Calculated properties

Within LDA, simple cubic elemental tin is found to have a volume of 27.0 Å^3/atom. Experimentally, Sn (I41/amd) has a volume of 27.05 Å³/atom (diffraction). Within Buckingham (force field), fluorite TiO2 in Fm-3m is found to have a volume of 9.3 Å^3/atom. In the lab, TiO2 (P42/mnm) shows a volume of 10.39 Å³/atom (300 K, diffraction).